Simulation summary

MgAgAs-type LuNiSb | PBEsol | unit-cell parameter a 6.184 Å [measured: a = 6.226 Å (295 K, powder X-ray diffraction)]
LiSi2N3 [Cmc21] | PBE (remark: doubtful: it includes the strain energy of another functional's geometry) | ΔHf -1.2 eV per atom
Ca₂Pd₃Ge [R3̄m], zirconium atom occupying a calcium lattice site, 25% Zr substitution | LAK | density of states within about 0.4 eV of the Fermi energy 0.485 states/eV per atom
ordered Al₀.₇₅Ga₀.₂₅Te₀.₅Se₀.₂₅S₀.₂₅, ultrathin sheet | PBE+D3 (remark: doubtful: it includes the strain energy of another functional's geometry) | ΔHf -0.5 eV per atom